crystal & symmetry & case & method & remark & volume per atom [Å³ per atom] & lab value \\
\hline
MgTlO$_{6}$I & P312, no. 149 & 8 GPa & HSE06 & - & 11 & - \\
Mg2GeO4 & P-3m1 & - & r2SCAN-L & - & 11 & Mg2GeO4 (Fd-3m): volume 10.01 Å³/atom (diffraction) \\
Ca$_{6}$TiS$_{8}$ & Fm-3m, no. 225 & - & HSE06 & - & 24 & - \\
HfPtS4 & P-3m1 & +1% biaxial strain in the (0001) plane & SevenNet-0+D3(BJ) (machine-learned potential) & - & 20 & - \\
Hf$_{3}$ZrS$_{5}$Te$_{3}$ & P3m1, no. 156 & - & rVV10 & - & 26 & - \\
Ba$_{3}$Sr$_{3}$Zn$_{2}$ & Immm, no. 71 & - & r2SCAN & - & 45 & - \\
kesterite copper cadmium germanium sulfide & - & - & HSE06 & - & 20 & Cu2CdGeS4 (Pmn21): volume 19.85 Å³/atom (diffraction) \\
monoclinic hafnium molybdate & C2/c, no. 15 & +2% equibiaxial strain in (001) & r2SCAN & - & 13 & - \\
CdGaSbTe & R3m, no. 160 & - & SevenNet-0 (machine-learned potential) & - & 33 & - \\
Ca$_{5}$TeSe$_{4}$ & Immm, no. 71 & 0.5 GPa & PET-MAD-S 1.6 (machine-learned potential) & - & 27 & - \\
Sr2LaRuO6 & R-3, rhombohedral & - & MACE-MPA-0 (machine-learned potential) & not the ground state & 15 & - \\
Ti$_{2}$CoAl$_{3}$ & R-3m, no. 166 & 8 GPa & MS-PBEl & - & 14 & - \\